First-principles data

Task: estimate the rVV10 result for a sheet of NbS2 in P-6m2 (4 layers).
Answer: theoretical bandgap 0.00 eV
When bulk NbS2 (P63/mmc) is measured, the band gap is 0 eV (a metal, no gap).

Task: estimate the HSE06 result for the AlGaMn4 (100) surface in Cmmm (t_film = 5.8 Å).
Answer: theoretical bandgap 0.00 eV

Q: What does GW (G0W0 from r2SCAN) give for GaAgTeSe in I212121?
A: The theoretical bandgap is 0.70 eV.

Q: What does HSE06 give for Mo5B2P in I4/mcm?
A: The theoretical bandgap is 0.00 eV.

Q: What does r2SCAN give for a (110) film of Al2MnV (~12 Å thick, outermost Al replaced by Si) (remark: doubtful)?
A: The theoretical bandgap is 0.00 eV.

Task: estimate the HSE06 result for the (110) surface of TiW4 in I4/m (5.0 Å film).
Answer: theoretical bandgap 0.00 eV

Task: estimate the r2SCAN-L result for the (111) surface of Na2PdH6 in Fm-3m (4.2 Å film).
Answer: theoretical bandgap 3.78 eV

Task: estimate the HSE06 result for the ZnCaBa (110) surface in P4/mmm (t_film = 5.5 Å).
Answer: theoretical bandgap 0.00 eV